orthorhombic Ni2PI [Pmn21] by PBE => enthalpy of formation -0.15 eV per atom
PbCl2 [Fm-3m], neutral Cl vacancy, 24-atom cell, Cl-rich by MACE-MPA-0 (machine-learned potential) => formation energy 2.57 eV
W2Mo3N5 [P-6m2] by PBEsol => unit cell dimension a 2.845 angstrom, c lattice constant 14.27 angstrom
trigonal GaAlN2 (11-20) surface [P3m1], thickness t = 4.8 Å by PET-MAD-S 1.6 (machine-learned potential) => surface energy γ 2.25 J m-2
tetragonal InScYN3 (110) surface [I4mm], thickness t = 7.0 Å by PBEsol => conduction band minimum below the vacuum level 2.87 eV
orthorhombic RuWO4 (010) surface [Cmmm], thickness t = 3.4 Å by r2SCAN => mean density of states in a window of roughly ±0.2 eV centred on EF 0.848 states/eV per atom
rhombohedral Zn2Cd2Te3Se [R3m] by HSE06 (remark: doubtful: it includes the strain energy of another functional's geometry) => excess enthalpy over a mechanical mixture of R3m CdZnTe2 and R3m CdZnSe2 31.77 meV/atom
stishovite (SiO2) [P42/mnm], (001) surface, 6.7 Å film by HSE06@PBE => calculated VBM–CBM gap 4.28 eV [measured: bulk SiO2 (P42/mnm): optical gap 8.75 eV (single crystal, 290 K, optical absorption threshold)]